Calculated properties

According to DFT-PBEsol, NbTi2Ba3O9 (Cmmm, no. 65) has a density of 6.363 g/cm³, a mean distance to the nearest neighbour of 2.160 Å, a lattice constant a of 5.678 Å, a lattice constant b of 17.03 Å, a lattice constant c of 4.018 Å and a mean distance from the Nb site to its 6 nearest neighbours of 2.004 Å. According to DFT-r2SCAN, MnCoPtNi (Pmmm) (+4.5% biaxial strain in the (001) plane, other dimensions held) has a density of states within about 0.2 eV of the Fermi level of 0.530 states/eV per atom, a mean Fermi velocity of 4.864 10⁵ m/s, a spin polarisation near the Fermi level of -40.62 % and a largest spin moment on one atom of 3.930 μB. According to PW91, InMg2Mn (Fm-3m, no. 225) has a density of states within about 0.2 eV of the Fermi level of 0.654 states/eV per atom, a mean Fermi velocity of 5.224 10⁵ m/s, a spin polarisation near the Fermi level of -47.21 % and a largest spin moment on one atom of 3.574 μB. At the revTPSS level, barium iron tantalate (Ba2FeTaO6) (P4/mmm, no. 123) (remark: not the ground state) shows a density of states within about 0.2 eV of the Fermi level of 0.209 states/eV per atom, a spin polarisation near the Fermi level of -62.39 % and a largest spin moment on one atom of 3.649 μB. According to DFT-PBE, SnGe2S3 (Cm) has a formation energy of -0.28 eV per atom. At the DFT-r2SCAN level, K2GeBr6 (P21/c, no. 14) shows an electron effective mass of 0.56 electron masses. According to DFT-r2SCAN, Zn4Cd2S3Te3 (Cm, no. 8) (+1% biaxial strain in the (001) plane) has a calculated band gap of 1.03 eV. According to PET-OMat-S (machine-learned potential), CaFe2O4-type Co2CaO4 has a volume of 9.6 Å³ per atom. According to rev-vdW-DF2, 3R-niobium disulfide (R3m, no. 160) has a volume of 19.4 Å³ per atom. At the optB88-vdW level, β-tin silicon (I41/amd, no. 141) shows a density of states within about 0.2 eV of the Fermi level of 0.356 states/eV per atom, a mean Fermi velocity of 12.64 10⁵ m/s, a Drude plasma energy (mean over directions) of 10.38 eV, a Drude plasma energy (in the basal plane) of 10.30 eV, a Drude plasma energy (along c) of 10.53 eV and a resistivity times mean free path, ρλ (mean over directions) of 6.382 10⁻¹⁶ Ω m². According to DFT-r2SCAN, VPbNAs (P3m1, no. 156) has a magnetic moment of 0.32 μB per atom. According to PBE+U, Ba3Cr2WO9 (P63/mmc) has a magnetic moment of 0.00 μB per atom. According to DFT-PBEsol, hcp iron (P63/mmc, no. 194) has a volume of 9.8 Å³ per atom. Experiment gives Fe (Im-3m) a volume of 11.78 Å³/atom (diffraction). According to MACE-MPA-0 (machine-learned potential), YSc2In2N5 (R-3m) (-1.5% biaxial strain in the (0001) plane, other dimensions held) has an energy relative to the unstrained cell of 8.311 meV/atom and a mean in-plane stress, positive in tension of -7.240 GPa. According to DFT-PBE, GaScIn2O6 (R3, no. 146) (-2.4% uniaxial strain along [11-20]) has a volume of 12.0 Å³ per atom. According to DFT-PBE, rock-salt SiC (Fm-3m) has a volume of 8.4 Å³ per atom. When SiC (R3m) is measured, the volume is 10.35 Å³/atom (diffraction). At the SCAN level, AgCo2Ta (Fm-3m, no. 225) (on the lattice of TaRu2Ag) shows a mean Fermi velocity of 3.575 10⁵ m/s and a largest spin moment on one atom of 1.827 μB. According to rVV10, Bi2Se (P-3m1, no. 164) has a calculated band gap of 0.00 eV. At the DFT-PBE level, ZnIr2B2 (I4/mmm, no. 139) (-3.6% biaxial strain in the (001) plane) (remark: without LO-TO splitting) shows a highest zone-center phonon of 744 cm⁻¹. At the DFT-PBEsol level, gold (Au) shows a density of states within about 0.2 eV of the Fermi level of 0.284 states/eV per atom, a mean Fermi velocity of 13.36 10⁵ m/s and a melting point of 1107 K. In experiments on it, the melting point is 1064 °C (polycrystal, interconnect wire). At the rev-vdW-DF2 level, Bi8S9 (R-3m, no. 166) shows a formation energy of -0.38 eV per atom. At the GLLB-SC level, zinc-blende hafnium carbide (F-43m, no. 216) (+3% uniaxial strain along [001], other dimensions held) (remark: doubtful) shows an electron effective mass of 0.60 electron masses. At the DFT-PBEsol level, Cu4Au3 (Imm2, no. 44) (+2% biaxial strain in the (001) plane) shows a lattice constant a of 2.824 Å, a lattice constant b of 3.543 Å, a lattice constant c of 19.59 Å, a density of 14.32 g/cm³, a mean distance to the nearest neighbour of 2.575 Å and a shortest distance from Cu to its first shell of neighbours of 2.450 Å. According to DFT (LDA), ScBi2LaO6 (R3, no. 146) (remark: doubtful: it includes the strain energy of another functional's geometry) has a formation energy of -2.56 eV per atom.